{"compound": "ordered NbNiSi0.25Ge0.75", "space_group": "I4mm, No. 107", "method": "HSE06 hybrid DFT", "calculated band gap [eV]": 0.00}
{"compound": "TiNi2Ge", "space_group": "P63/mmc", "method": "HSE06 hybrid DFT", "calculated band gap [eV]": 0.00}
{"compound": "TiW4", "space_group": "R-3m, No. 166", "system": "cell parameters taken from TiTa4", "method": "WC", "calculated band gap [eV]": 0.00}
{"compound": "N3YZr2", "space_group": "I4/mmm, No. 139", "system": "+1% (001) biaxial strain, out-of-plane dimension fixed", "method": "r2SCAN meta-GGA", "calculated band gap [eV]": 0.00}
{"compound": "Al3BP3As", "space_group": "Pmm2", "system": "-0.5% biaxial strain in the (001) plane", "method": "HSE06 hybrid DFT", "calculated band gap [eV]": 1.34}
{"compound": "Cd2SnO4", "space_group": "Pbam", "system": "+2.4% biaxial strain in the (100) plane", "method": "GW (G0W0@r2SCAN)", "calculated band gap [eV]": 1.57}
{"compound": "MgTe", "space_group": "F-43m", "system": "+2.4% uniaxial strain along [110]", "method": "r2SCAN meta-GGA", "calculated band gap [eV]": 3.00, "expt.": "unstrained MgTe (F-43m): band gap 3.5 eV (quoted in the Experimental column of Table 1)"}
{"compound": "ordered AlP0.8Sb0.2", "space_group": "R3m, No. 160", "system": "cell parameters taken from Al5As4Sb", "method": "HSE06 hybrid DFT", "calculated band gap [eV]": 0.98}
{"compound": "CdPb6S7", "space_group": "I4/mmm, No. 139", "method": "DFT (PBEsol)", "calculated band gap [eV]": 0.48}
{"compound": "magnesium metasilicate (MgSiO3)", "space_group": "R32, No. 155", "system": "under 2 GPa", "method": "DD-RSH-CAM", "calculated band gap [eV]": 9.41, "expt.": "MgSiO3 (enstatite, Pbca) at ambient pressure: band gap 8.8 eV (300 K, normal-incidence specular reflectance)"}
{"compound": "WPd2Ag", "space_group": "P4/mmm", "system": "+1.5% biaxial strain in the (001) plane, other dimensions held", "method": "LDA+SOC", "calculated band gap [eV]": 0.00}
{"compound": "Rb3ICl2F6", "space_group": "C2/m", "method": "HSE06 hybrid DFT", "calculated band gap [eV]": 4.31}
{"compound": "Br6K3Sc", "space_group": "C2/m, No. 12", "method": "DFT (PBEsol)", "remark": "doubtful: two programs disagree under PBEsol", "calculated band gap [eV]": 3.34}
{"compound": "Li4BaN2", "space_group": "I41/amd", "method": "WC", "calculated band gap [eV]": 0.68}
{"compound": "AgBiBr2Cl4Fr2", "space_group": "I4/mmm, No. 139", "method": "HSE06 hybrid DFT", "calculated band gap [eV]": 2.50}
{"compound": "GaAl2Te3", "space_group": "C2/m", "method": "HSE06+D3(BJ)", "calculated band gap [eV]": 1.82}
{"compound": "HfRuAl2", "space_group": "F-43m", "method": "HSEsol", "calculated band gap [eV]": 0.45}
{"compound": "ilmenite-type manganese metastannate", "method": "HSE06 hybrid DFT", "remark": "not the ground state", "calculated band gap [eV]": 2.26}
{"compound": "CuNb3Ru2", "space_group": "P4/mmm, No. 123", "method": "HSE06 hybrid DFT", "calculated band gap [eV]": 0.00}
{"compound": "CdHg4SeTe4", "space_group": "R3m", "system": "+4.5% biaxial strain in the (11-20) plane, other dimensions held", "method": "HSE06 hybrid DFT", "calculated band gap [eV]": 0.00}
{"compound": "LiNbO3-type zinc metatitanate", "system": "uniaxial strain ε = -3% along [0001]", "method": "DFT (PBEsol)", "calculated band gap [eV]": 2.90, "expt.": "unstrained ZnTiO3 (R-3): band gap 3.06 eV"}
{"compound": "TaWS3Te", "space_group": "P3m1", "system": "+3% uniaxial strain along [1-100]", "method": "DFT-LDA", "calculated band gap [eV]": 0.00}
{"compound": "CaSe2Sn", "space_group": "R-3m, No. 166", "system": "cell parameters taken from SrSnSe2", "method": "DFT (PBEsol)", "calculated band gap [eV]": 0.90}
{"compound": "ordered CsBr0.75I0.25", "space_group": "Cmmm, No. 65", "method": "GW (G0W0@HSE06)", "calculated band gap [eV]": 6.63}
{"compound": "GeLaPRu2", "space_group": "I4mm, No. 107", "system": "-1% biaxial strain parallel to (001)", "method": "mBEEF", "calculated band gap [eV]": 0.00}
{"compound": "MgTiAu2Si2", "space_group": "P-6m2", "method": "HSE06 hybrid DFT", "calculated band gap [eV]": 0.00}
{"compound": "SSeSn", "space_group": "P21/m, No. 11", "method": "HSE06 hybrid DFT", "calculated band gap [eV]": 1.45, "expt.": "SSeSn (alloy, P-3m1): band gap 1.59 eV (nanostructure, diffuse reflectance)"}
{"compound": "CsCl-type ZnZr", "method": "LDA+SOC", "calculated band gap [eV]": 0.00}
{"compound": "ClSbSe", "space_group": "C2/m, No. 12", "method": "DFT-LDA", "calculated band gap [eV]": 0.66}
{"compound": "Li2MgZnH6", "space_group": "R3", "system": "at 6 GPa", "method": "rev-vdW-DF2", "calculated band gap [eV]": 2.68}
{"compound": "Al5Sb3As2", "space_group": "Cm", "system": "+1.5% biaxial strain in the (001) plane", "method": "HSEsol", "calculated band gap [eV]": 1.63}
{"compound": "Cl2FrK", "space_group": "R-3m, No. 166", "method": "HSE06 hybrid DFT", "calculated band gap [eV]": 5.76}